Formula & Space group & Case & Method & Remark & Result & expt. \\
\hline
PTi & Fm$\bar{3}$m & constrained to the AlP lattice & LDA & - & computed band gap 0.00 eV & - \\
Ba$_2$F$_2$GeTe$_2$ & P$\bar{4}$m2 & - & PBEsol & without LO-TO splitting & top optical phonon 247 cm-1 & - \\
HfTi$_2$Zn & I4/mmm & constrained to the Ti$_2$NbZn lattice & rev-vdW-DF2 & - & density of states within about 0.2 eV of the Fermi level 0.800 states/eV per atom; mean Fermi velocity 2.370 10⁵ m/s & - \\
TiIrCo2 & P4/mmm & - & HSE06 & - & computed band gap 0.00 eV & - \\
NbCd3 & Pm-3m & - & r2SCAN-L & - & volume 19.8 Å³/atom & volume = 18.72 Å³/atom (diffraction) \\
Al$_2$Pt & I4/mcm & - & r²SCAN & - & energy of formation -0.71 eV/atom & Al2Pt (Fm-3m): formation enthalpy = -252 kJ/mol, or -0.8706 eV/atom (quoted from the de Boer and Pretorius compilations) \\
SrLaPdIn & F-43m & - & PET-MAD-S 1.6 (machine-learned potential) & - & elastic constant C11 56.99 GPa; elastic constant C12 42.81 GPa; elastic constant C44 -8.90 GPa & - \\
Ge2SiC & P-4m2 & at 6 GPa & PBEsol & - & density of states within about 0.2 eV of the Fermi level 0.063 states/eV per atom & - \\
F$_6$NiPt & R$\bar{3}$ & biaxial ε$_∥$ = -0.75%, (10$\bar{1}$0) plane & HSE06 & - & lowest optical phonon at the zone centre (negative if imaginary) 139.4 cm⁻¹ & - \\
BaBiCaF & P4/nmm & - & r²SCAN & - & volume 30.6 Å³/atom & - \\
AlF$_5$Mn & Immm & - & LDA & - & largest spin moment on one atom 4.884 μB & AlF5Mn (phase not stated): ordered moment = 4.05 μB (for Mn, 1.2 K) \\
BiIn$_2$S$_6$Sb & Pmn2$_1$ & biaxial ε$_∥$ = +1.5%, (100) plane & r²SCAN & without LO-TO splitting & top optical phonon 325 cm-1 & - \\
NiPdCaP2 & F222, No. 22 & - & r²SCAN & - & volume 15.4 Å³/atom & - \\
GeSi3C6 & Cm & - & r²SCAN & - & volume 9.8 Å³/atom & - \\
ordered In$_{0.8}$Al$_{0.2}$N & Imm2 & uniaxial [010] strain of +1.2% & LDA & doubtful: the gap is so narrow that the bands may be crossed or inverted & computed band gap 0.07 eV & - \\
AsB$_2$Bi$_3$Ga$_2$ & C2 & - & PBEsol & - & density of states within about 0.4 eV of the Fermi level 0.064 states/eV per atom; shear modulus (Hill average) 40.62 GPa; Young's modulus (Hill average) 100.8 GPa; highest zone-centre vibration of the computed cell 554.0 cm⁻¹; energy of mixing from Ga4AsBi3 and B4AsBi3 in the I-42m structure 56.65 meV/atom; Poisson's ratio (Hill average) 0.240 & - \\